Simulation summary

## Zn2HgPAs (P4mm, tetragonal)
PBE results
density: 6.483 g/cm³

## Tl2SiSe3 (P-1, triclinic)
PBEsol results
density: 6.640 g/cm³
mean distance to the nearest neighbour: 2.542 Å
lattice constant a: 6.554 Å
lattice constant b: 6.569 Å
lattice constant c: 8.400 Å
mean distance from the Si site to its 4 nearest neighbours: 2.297 Å
measured: density 6.49 g/cm³ (triclinic, X-ray density), a = 6.875, b = 6.866, c = 8.731 Å (X-ray diffraction, on the paper's own axes)

## In2NP (P-6m2, hexagonal)
PBE+D3(BJ) results
density: 4.688 g/cm³
mean distance to the nearest neighbour: 2.298 Å
lattice constant a: 3.981 Å
lattice constant c: 7.088 Å
mean distance from the In site to its 3 nearest neighbours: 2.298 Å

## NbOF2 (P4/mmm, tetragonal)
PBEsol results
density: 3.852 g/cm³
mean distance to the nearest neighbour: 1.975 Å
lattice constant a: 4.061 Å
lattice constant c: 3.839 Å
mean distance from the O site to its 2 nearest neighbours: 1.920 Å

## MoTiS5 (Pmn21, orthorhombic), P = 4 GPa
PBEsol results
density: 3.674 g/cm³
mean distance to the nearest neighbour: 2.199 Å
shortest distance from S to its first shell of neighbours: 2.058 Å
longest distance from S to its first shell of neighbours: 2.387 Å
change in volume: -14.09 %

## InGa2ScN4 (P-42m)
PBE results
density: 5.484 g/cm³
mean distance to the nearest neighbour: 2.030 Å
lattice constant a: 4.716 Å
lattice constant c: 4.835 Å
mean distance from the Sc site to its 4 nearest neighbours: 2.092 Å

## AuPt (Pm-3m, cubic)
PBE results
density: 19.25 g/cm³
mean distance to the nearest neighbour: 2.800 Å
lattice constant a: 3.234 Å
shortest distance from Au to another atom: 2.800 Å

## Zr2PbSrO6 (P4/mmm, tetragonal)
r2SCAN results
density: 6.633 g/cm³
mean distance to the nearest neighbour: 2.245 Å
lattice constant a: 4.155 Å
lattice constant c: 8.314 Å
mean distance from the Pb site to its 12 nearest neighbours: 2.960 Å